When SnIn₂Ag (space group Cm) is calculated with PET-OMAD-S (machine-learned potential) (remark: without LO-TO splitting), the top zone-centre optical mode is 137 cm^-1. We ran PET-OMat-S (machine-learned potential) on Bi₂CaBaLi₂ (space group P3̄m1) (remark: without LO-TO splitting) and found that its top zone-centre optical mode is 329 cm^-1. When Ag₂PtPd₃S₆ (space group P3̄m1) (at 4 GPa) is calculated with PET-OMat-S (machine-learned potential) (remark: without LO-TO splitting), the top zone-centre optical mode is 347 cm^-1. When Ga₅In₃P₂As₆ (space group R3m) (at 2 GPa) is calculated with MACE-MPA-0 (machine-learned potential) (remark: without LO-TO splitting), the top zone-centre optical mode is 353 cm^-1. When TiBaN₂ (space group P4/nmm) is calculated with HISS (remark: without LO-TO splitting), the top zone-centre optical mode is 862 cm^-1. We ran PET-MAD-S 1.6 (machine-learned potential) on Ir₃Ru₃V₂ (space group P6̄m2) (remark: without LO-TO splitting) and found that its top zone-centre optical mode is 252 cm^-1. When ordered In₀.₅Al₀.₅Sb (space group Pmn2₁) is calculated with r²SCAN (remark: without LO-TO splitting), the top zone-centre optical mode is 306 cm^-1. We ran HSE06 on Cd₃N₂ (cadmium nitride) (space group P3̄m1) (remark: without LO-TO splitting) and found that its top zone-centre optical mode is 340 cm^-1. When Al₃MnTiHf₂ (space group P6mm) (-2% uniaxial deformation along [112̄0]) is calculated with MACE-MPA-0 (machine-learned potential) (remark: without LO-TO splitting), the top zone-centre optical mode is 409 cm^-1. When Ca4HfGe3O12 (space group P-1) is calculated with r²SCAN (remark: without LO-TO splitting), the top zone-centre optical mode is 845 cm^-1. When Ti₂HfO₆ (space group Cm) is calculated with r²SCAN (remark: without LO-TO splitting), the top zone-centre optical mode is 805 cm^-1. We ran HSE06 on Heusler SnFe₂Ti (space group Fm3̄m) (under +3.6% shear between [001] and [110]) (remark: without LO-TO splitting) and found that its top zone-centre optical mode is 302 cm^-1. We ran r²SCAN on Mo₂MgO₄ (space group Fd3̄m) (remark: without LO-TO splitting) and found that its top zone-centre optical mode is 748 cm^-1. We ran GGA-PBEsol on CaV2O6 (space group C2/m) (-3% biaxial strain in the (001) plane) (remark: without LO-TO splitting) and found that its top zone-centre optical mode is 997 cm^-1. Experimentally, unstrained CaV2O6 (C2/m) has a highest zone-centre phonon of 958 cm⁻¹ (powder, Raman spectroscopy). We ran GGA-PBEsol on AuKC₂ (space group P4₂/mmc) (+1.2% biaxial strain parallel to (001)) (remark: without LO-TO splitting) and found that its top zone-centre optical mode is 1963 cm^-1. Experimentally, unstrained AuKC2 (P4/mmm) has a highest zone-centre phonon of 1997 cm⁻¹ (powder, Raman). We ran optB88-vdW on Ni₂SrAs₂ (space group I4/mmm) (-1.5% biaxial strain parallel to (100)) (remark: without LO-TO splitting) and found that its top zone-centre optical mode is 239 cm^-1.